Computed values

HfAgGa2 (space group P4/mmm) by vdW-DF3-opt1 -> atomic volume 16.9 A^3/atom
RuPt2AuAl2 (space group P-4m2) by PET-MAD-S 1.6 (machine-learned potential) -> C11 154.9 GPa, C12 154.9 GPa, C13 147.1 GPa, C33 188.1 GPa, C44 40.54 GPa
Au3In2Sn (space group R32, no. 155) by TM (remark: doubtful: it relaxed to a cell whose proportions differ from the given one's by over 8%) -> electronic DOS in a window of about ±0.2 eV centered on the Fermi energy 0.405 states/eV per atom
Mo3Rh2Co (space group P-6m2, no. 187) by DFT (r2SCAN) -> electronic DOS in a window of about ±0.2 eV centered on the Fermi energy 0.952 states/eV per atom, spin polarisation near the Fermi level -4.48 %, max. atomic spin moment m_s 1.288 Bohr magnetons
Ba2Ca2Au4As3P (space group Cm, no. 8), pressurized to 2 GPa by DFT (PBEsol) (remark: without LO-TO splitting) -> ω_max(Γ) 282 cm^-1
SrIrZn2 (space group R3m, no. 160), biaxially strained by -4.5% in the (0001) plane, cell otherwise fixed by HSE12s -> lowest ω_opt(Γ) (< 0 if imaginary) 56.52 cm^-1
Cd2Hg2STe3 (space group R3m, no. 160) by MACE-MPA-0 (machine-learned potential) (remark: without LO-TO splitting) -> ω_max(Γ) 234 cm^-1
Rb2BiIO6 (space group Fm-3m, no. 225) by DFT (PBEsol) -> isotropic aggregate V_P 5.418 km s⁻¹, transverse wave speed c_T in a polycrystalline solid 3.070 km s⁻¹, elastic Debye temperature θ_D 411.2 K
Y3PtZn2 (space group P4/mmm) by MACE-MPA-0 (machine-learned potential) (remark: without LO-TO splitting) -> ω_max(Γ) 142 cm^-1
Cd2SiS4 (space group I-42m, no. 121), uniaxial [100] strain of +2% by DFT (r2SCAN) -> lowest ω_opt(Γ) (< 0 if imaginary) 62.34 cm^-1, average high-frequency dielectric constant 4.848, directionally averaged long-wavelength refractive index 2.202
ZnV2O6 (space group C2, no. 5), +1.5% isotropic strain within the (100) plane by B3LYP -> theoretical E_g (direct) 4.439 eV [expt.: unstrained ZnV2O6 (C2/m): smallest direct gap = 2.6 eV (powder, diffuse reflectance)]
Ti2HfNbC4 (space group P4mm) by hybrid DFT (HSE06) -> theoretical E_g 0.00 eV
ZnSiN2 (space group R-3m, no. 166) by mBJ -> hole conductivity effective mass (directional harmonic mean) 0.738 m_e
MnAg2AuS4 (space group I-42m, no. 121) by TM -> atomic volume 20.9 A^3/atom
La2CoGe (space group R3m, no. 160) by r2SCAN+rVV10 -> electronic DOS in a window of about ±0.2 eV centered on the Fermi energy 0.970 states/eV per atom, Fermi velocity averaged over the Fermi surface 2.192 10⁵ m/s
InBiO2 (space group P6_3/mmc, no. 194) by DFT (PBEsol) -> electronic DOS in a window of about ±0.2 eV centered on the Fermi energy 0.144 states/eV per atom
cubic MnZrF6, -1% isotropic strain within the (001) plane by hybrid DFT (HSE06) -> theoretical E_g 5.53 eV
MnRu2Bi (space group Fm-3m) by SevenNet-0 (machine-learned potential) -> atomic volume 16.2 A^3/atom
Au3Zn2Al (space group Cmmm, no. 65) by HSE03 -> atomic volume 16.0 A^3/atom
4H-SnS2 (space group P6_3mc, no. 186), pressurized to 4.5 GPa by DFT (LDA) -> atomic volume 19.7 A^3/atom
ScAgPtZn (space group F-43m) by DFT (PBEsol) -> compression modulus 135 GPa
BaRa2PbF8 (space group P4/mmm, no. 123) by PBE0-1/3+SOC -> theoretical E_g 7.58 eV
DyIrSi3 (space group I4mm, no. 107) by DFT (r2SCAN) -> net magnetic moment μ 0.93 μ_B/atom
InGaAsBi (space group P3m1, no. 156) by WC -> formation energy from the elements -0.07 eV atom⁻¹